First-principles data

Formula  Space group  Method  Atomic volume [Å3/atom]  measured
Y2GaIn2As  Amm2  DFT-PBE  23.6  -
NbO4Y  #115  SevenNet-l3i5 (machine-learned potential)  11.8  NbO4Y (C2/c): volume = 12.22 Å³/atom (diffraction)